Calculated properties

Compound  Space group  System  Functional  Remark  Calculated bandgap energy [eV]  expt.
ordered In0.2Ga0.8P  No. 8  (010) facet, slab thickness = 7.8 Å  optB88-vdW  -  1.3  -
ZnSnO3  No. 12  (100) facet, slab thickness = 6.3 Å  PBE  -  0.7  bulk ZnSnO3 (R-3): optical gap = 3.7 eV (at an unstated temperature, by optical absorption)
GeHf2N4  No. 11  -  LAK  -  2.3  -
fluorite-type PtAl2  -  (111) facet, slab thickness = 6.8 Å  revPBE  -  0.0  bulk PtAl2 (Fm-3m): band gap = 0 eV (a metal, no gap)
CaAl4O7  No. 15  -  HSE06@PBE  -  5.7  -
KNa2TaNb2O9  No. 6  -  r²SCAN  -  2.4  -
Ni4AgCuIn2  No. 6  -  PBEsol  -  0.0  -
ordered In0.5Al0.5P0.5As0.5  No. 6  -  PBE0@PBE  -  2.4  -
Ag2Se  No. 19  (001) facet, slab thickness = 15.4 Å  HSE06  -  0.4  bulk Ag2Se (P212121): band gap = 0.2 eV (polycrystal)
rutile (TiO2)  -  (110) facet, slab thickness = 6.5 Å  PBEsol+U  -  2.7  bulk TiO2 (rutile, P42/mnm): band gap = 3.0 eV
Ti3Co2Si3  Cmcm  -  r²SCAN  -  0.0  -
CdCl2  Pnnm  (001) surface, 7.8 Å film  PBEsol  -  2.9  bulk CdCl2 (R-3m): band gap = 6.4 eV (single crystal, near-normal-incidence reflectance)
hieratite (K2SiF6)  -  (110) facet, slab thickness = 5.7 Å  HSE06@PBE  -  8.9  bulk K2SiF6 (Fm-3m): optical gap = 9.6 eV (powder, 7.3 K, exciton peak in synchrotron VUV luminescence excitation spectrum)
ordered Sn0.2Ge0.8Te  No. 8  -  HSEsol  doubtful: the step to a band edge, which was taken from another method's bands, may not hold here  0.5  -
GeSc2SeTe3  No. 44  (100) facet, slab thickness = 8.6 Å  PBEsol  -  0.4  -
PbTiCl6  No. 146  freestanding sheet, thickness 1 layer  LDA  -  1.9  -